Within DFT (PBE), ordered NiGe0.5Si0.5 (#11) is found to have an average volume per atom of 13 Å³/atom.
ordered In0.5Al0.5N (#156) was studied in DFT-LDA, where its average volume per atom equals 13 Å³/atom.
Within PET-OMAD-S (machine-learned potential), Mo2 Ta1 Ti2 V1 (#44) (1 + 1 superlattice) is found to have an average volume per atom of 16 Å³/atom.
Co2 Mo1 Ta4 W1 (#129) (2 + 2 superlattice) was studied in EAM (force field), where its average volume per atom equals 16 Å³/atom.
Within DFT (PBE), Co1 Ge2 Ni1 Si2 (#123) (2 + 2 superlattice) is found to have an average volume per atom of 14 Å³/atom.
L10 NiPd (1 + 1 superlattice) was studied in MACE-MPA-0 (machine-learned potential), where its average volume per atom equals 13 Å³/atom.
ordered PdSi0.5Ge0.5 (#26) (1 + 1 superlattice) was studied in PET-OMAD-S (machine-learned potential), where its average volume per atom equals 15 Å³/atom.
Within EAM (force field), TiWAl2Co2 (Imm2) (1 + 1 superlattice) (remark: doubtful: it relaxed to a cell whose proportions differ from the given one's by over 8%) is found to have an average volume per atom of 15 Å³/atom.
Within DFT (PBE), Hf2 Nb1 O8 W1 (#1) (2 + 2 superlattice) is found to have an average volume per atom of 11 Å³/atom.
Within PET-OMat-S (machine-learned potential), In2AlGaN4 (P2221) (2 + 2 superlattice) is found to have an average volume per atom of 13 Å³/atom.
In2SbBi (R3m) was studied in DFT (PBEsol), where its average volume per atom equals 36 Å³/atom.
Within PET-OMAD-S (machine-learned potential), Pb4GeCSn2 (P3m1) (1 + 1 superlattice) is found to have an average volume per atom of 31 Å³/atom.
Within PBE+D3(BJ), Br2 Cl2 Zr1 (#2) (1 + 1 superlattice) is found to have an average volume per atom of 30 Å³/atom.
Al1 Ga3 P2 Sb2 (#8) was studied in DFT (PBE), where its average volume per atom equals 25 Å³/atom.
Al1 Co1 Nb1 Pt1 (#47) was studied in MACE-MPA-0 (machine-learned potential), where its average volume per atom equals 14 Å³/atom.
RbYF4 (R-3m) was studied in DFT-LDA, where its average volume per atom equals 16 Å³/atom.
Within PET-OMat-S (machine-learned potential), ordered AlSb0.5As0.5 (#26) (1 + 1 superlattice) is found to have an average volume per atom of 27 Å³/atom.
Within MACE-MPA-0 (machine-learned potential), AlGaP2O8 (C2) (2 + 2 superlattice) is found to have an average volume per atom of 16 Å³/atom.
Within r2SCAN meta-GGA, Cs1 Rb1 Se1 (#129) (1 + 1 superlattice) is found to have an average volume per atom of 47 Å³/atom.
As measured, Ir (Fm-3m) has a volume of 14.15 Å³/atom (diffraction). hcp Ir (P63/mmc) was studied in DFT (PBEsol), where its average volume per atom equals 14 Å³/atom.
Within DFT (PBE), NaSbSe2 (Pmmn) is found to have an average volume per atom of 26 Å³/atom.
Within r2SCAN meta-GGA, Br3 Cl3 Cs2 W1 (#166) (2 + 2 superlattice) is found to have an average volume per atom of 33 Å³/atom.
Within DFT (PBEsol), B2 Nb1 O8 Ta1 (#51) (2 + 2 superlattice) is found to have an average volume per atom of 9 Å³/atom.
Ge2 Hf1 Si2 Ti2 Zr1 (#6) (1 + 1 superlattice) was studied in DFT (PBE), where its average volume per atom equals 17 Å³/atom.